compound  space group  case  functional  remark  computed lowest direct band-gap energy E_dir [eV]  experiment
BP  R-3m  (11-20) surface, 9.7 Å film  HSE  -  1.526  BP (F-43m): smallest direct gap = 4.25 eV (film, photo- and electroreflectance)
Sr2PdO3  Immm  -  HSE  -  2.143  -
Ge2Sb4Se3Te5  Cm  sheet, 1 layer  r2SCAN+rVV10  -  0.863  -
Lu2YN3  Immm  -  HSE  -  1.603  -
ordered Ga0.5Al0.5Sb(11-20) surface  R3m  8.6 Å film  HSE06@PBE  -  1.572  -
MoSSe  P63mc  -  r²SCAN  -  1.688  -
Al3PAsSb  Imm2  (010) surface, 4.1 Å film  HSE  -  2.143  -
ordered GeSe0.5Te0.5  P21/m  -  HSE06@PBE  -  0.929  -
SnGeSeTe  R3m  -  GGA-PBEsol  -  0.393  -
Bi2Te2S  R-3m  -  PBE+D3(BJ)  doubtful: the gap is so narrow that the bands may be crossed or inverted  0.103  band gap = 0.22 eV (polycrystal, from the Seebeck coefficient against temperature)
Si  Ia-3  (110) surface, 4.7 Å film, hydrogen-capped  GGA-PBEsol  -  2.030  bulk Si (BC8, Ia-3): band gap = 0.03 eV (direct)
4H-SnSe2  P63mc  -  HSE06@PBE  -  1.119  SnSe2 (P-3m1): smallest direct gap = 1.62 eV (optical measurement)